Computed values

Ti6Ir7Al16 (space group Fm-3m), Zn substituting for Al (13-fold site), 1 in 16 | HSE12 (remark: doubtful) | electronic density of states near the Fermi level (within about 0.4 eV): 0.422 states/eV per atom
NbNiSi (space group P4/nmm, #129), (100) face, t_film = 3.5 Å | r²SCAN | surface energy: 2.69 J m-2
Ga₂InP₂Sb (space group Cm, #8), (010) face, t_film = 4.1 Å | r²SCAN | electron affinity (EA): 3.55 eV
β-GaSe (space group P6₃/mmc, #194), Fe atom occupying a Se lattice site (Fe_Se), on 1 of 16 sublattice sites | rVV10 (remark: doubtful) | net spin magnetic moment per cell: 2.011 μB
Sr5Zn2 (space group C2/c), (001) surface, 8.1 Å film | r²SCAN | surface energy: 0.47 J m-2
CsHSe, slab cut parallel to the (100) plane, ~10 Å thick, indexed on the ordered crystal's axes, outermost Cs replaced by Na | HSE | E_vac − E_VBM: 5.55 eV
Cs₂SeSnTe₃Zn (space group Cm, #8) | HSE | theoretical band-gap energy: 1.85 eV
Ga₄Sr₃ (space group Immm, #71) | GGA-PBEsol | electronic density of states near the Fermi level (within about 0.2 eV): 0.679 states/eV per atom | G_H: 23.03 GPa | Young's modulus E in the Hill approximation: 57.17 GPa | ν_H: 0.241 | polycrystalline longitudinal sound velocity: 3.832 km s⁻¹ | isotropic aggregate V_S: 2.238 km s⁻¹
Heusler NbCo2Al (space group Fm-3m) | GGA-PBEsol | electronic density of states near the Fermi level (within about 0.4 eV): 0.533 states/eV per atom | spin polarization near E_F: 11.03 % | maximum site-projected spin moment: 0.992 μB; vs measured: ordered moment 0.67 μB (for Co)
PdRh₄Ta₅ (space group P4/mmm, #123), (110) face, t_film = 8.0 Å | PET-OMat-S (machine-learned potential) | surface energy: 2.39 J m-2
Ga2BN3 (space group Imm2), (100) surface, 4.4 Å film | GGA-PBEsol | E_vac − E_VBM: 5.42 eV
ordered ScSbSe₀.₅S₀.₅ (space group P4mm, #99) | r²SCAN | ρ: 5.469 g cm⁻³ | nearest-neighbor distance averaged over all atoms: 2.709 Å | mean bond length at the S site for 5-fold coordination: 2.854 Å | mean bond length at the Se site for 5-fold coordination: 2.856 Å
FeNb₂V₃ (space group R3̄m, #166), Mo atom occupying a Fe lattice site (Mo_Fe), on 1 of 4 sublattice sites | MS-B86bl (remark: doubtful: it includes the strain energy of another functional's geometry) | substitution energy: 0.13 eV
SrPd2P4 (space group I4/mmm) | vdW-DF-C09 | elastic stiffness constant C33: 143.4 GPa | elastic stiffness constant C44: 22.97 GPa | ν_H: 0.362 | polycrystalline longitudinal sound velocity: 5.225 km s⁻¹ | isotropic aggregate V_S: 2.428 km s⁻¹ | Θ_D (elastic): 302.9 K
AuMgZn₂ (space group I4/mmm, #139), (100) face, t_film = 8.1 Å | r²SCAN (remark: doubtful) | electronic density of states near the Fermi level (within about 0.2 eV): 0.316 states/eV per atom
Cl₄KTl (space group I4₁/a, #88), (001) face, t_film = 11.3 Å | r²SCAN | E_vac − E_VBM: 8.03 eV
Cr2NiB2 (space group P4/mbm), neutral Cr-on-Ni antisite, 40-atom cell, from the pure elements | GGA-PBEsol | E_form: -0.21 eV
PdTl2Cl6 (space group Fm-3m) | optB88-vdW (remark: without LO-TO splitting) | ω_max(Γ): 329 cm⁻¹
AsHRb₂Zn (space group P2₁/m, #11), (010) face, t_film = 8.4 Å | HSE | theoretical band-gap energy: 1.56 eV
Fe₂Na₂OSe₂ (space group I4/mmm, #139), (100) face, t_film = 8.0 Å | HSE12s (remark: doubtful) | theoretical band-gap energy: 1.36 eV
EuIrSn2 (space group Cmcm), (001) surface, 15.0 Å film | HSE | net spin moment: 1.76 μB per atom
ScAsS (space group P4/nmm), neutral Sc vacancy, 48-atom cell, from the pure elements | HSE (remark: doubtful: it includes the strain energy of another functional's geometry) | E_form: 6.68 eV
HgSnBi2 (space group R-3m), (11-20) surface, 8.8 Å film | optB86b-vdW | workfunction: 4.38 eV
InAl3As2Sb2 (space group R3m), (11-20) surface, 4.3 Å film | r2SCAN+D3(BJ)-ATM | E_vac − E_VBM: 5.49 eV
B₂BaGa₂O₇ (space group Cmcm, #63), In atom occupying a Ga lattice site (In_Ga), on 1 of 4 sublattice sites | DSH | theoretical widest band gap in the vicinity of the Fermi level: 7.546 eV | theoretical highest occupied to lowest unoccupied eigenvalue gap: 7.546 eV
CaZn4Si3 (space group P4/mmm), neutral Si vacancy (8-fold site), 32-atom cell | GGA-PBEsol | electronic density of states near the Fermi level (within about 0.4 eV): 0.231 states/eV per atom
AlGa₂Sb₃ (space group P6₃mc, #186), (101̄0) face, t_film = 3.7 Å | r²SCAN | theoretical direct gap E_g,dir: 1.584 eV
InNi₂Y (space group P6₃/mmc, #194), (101̄0) face, t_film = 7.5 Å | LDA | electronic density of states near the Fermi level (within about 0.2 eV): 0.723 states/eV per atom
AgSe₂Y (space group P3̄m1, #164), (101̄0) face, t_film = 13.9 Å | HSE | theoretical band-gap energy: 1.83 eV
ordered Mg₀.₄Cd₀.₆S (space group R3m, #160), Cu atom occupying a Mg lattice site (Cu_Mg) (site 1 of 2), on 1 of 8 sublattice sites | MACE-MPA-0 (machine-learned potential) | substitution energy: 2.72 eV
D03 AlCu₃, Zn atom occupying a Cu lattice site (Zn_Cu) (next to 8 Cu), doped with 8.33% zinc | GGA-PBEsol (remark: doubtful) | electronic density of states near the Fermi level (within about 0.4 eV): 0.298 states/eV per atom
Cu₂O₃ (space group Cmmm, #65), neutral Cu vacancy (V_Cu) (site 1 of 3), 30-atom supercell | GGA-PBEsol | electronic density of states near the Fermi level (within about 0.4 eV): 0.734 states/eV per atom | spin polarization near E_F: -8.26 % | net spin magnetic moment per cell: 3.13 μB | maximum site-projected spin moment: 0.214 μB